First-principles data

| compound | space group | case | functional | computed Eg (direct) [eV] | experimental value |
|---|---|---|---|---|---|
| HfO2 | P4_2/nmc, no. 137 | -3% biaxial strain in (110), no Poisson relaxation | GW (G0W0 from PBE) | 6.213 | unstrained HfO2 (monoclinic, P21/c): smallest direct gap 5.61 eV (powder, 300 K, diffuse reflectance) |
| calcite-type GaBO3 | - | - | GLLB-SC | 6.752 | - |
| NaOH | Pbcm, no. 57 | - | DFT-PBE | 3.370 | - |
| Sn3N4 | P31c, no. 159 | - | DFT (r2SCAN) | 0.719 | Sn3N4 (γ, spinel, Fd-3m): band gap 1.55 eV |
| CaMgF4 | Cmmm, no. 65 | +3.6% [100] uniaxial strain | TPSS | 7.118 | - |
| Na2TaNbO6 | R3, no. 146 | +1% [0001] uniaxial strain | DFT-PBEsol | 2.693 | - |
| Mg2Cd2SeTe3 | Cm, no. 8 | -1.6% [001] uniaxial strain | HSE06@PBE | 1.958 | - |
| La2Lu2N3F3 | Pm | -2% biaxial strain in the (001) plane | HSEsol | 3.012 | - |
| SnSi6C7 | R3m, no. 160 | -1.5% [0001] uniaxial strain | DFT-PBEsol | 2.070 | - |
| cubic BaTiO3 | Pm-3m, no. 221 | 4 GPa | DFT-PBE | 1.956 | BaTiO3 (Pm-3m) at ambient pressure: band gap 3.41 eV (thermal gap from high-temperature equilibrium conductivity (above 600 C), conductivity minimum vs PO2) |
| zinc-blende AlP | F-43m | -3% biaxial strain in the (110) plane | HSE06@PBE | 3.972 | unstrained AlP (F-43m): smallest direct gap 3.6 eV (298 K) |
| ordered W0.5Mo0.5S2 | - | sheet | WC | 1.712 | - |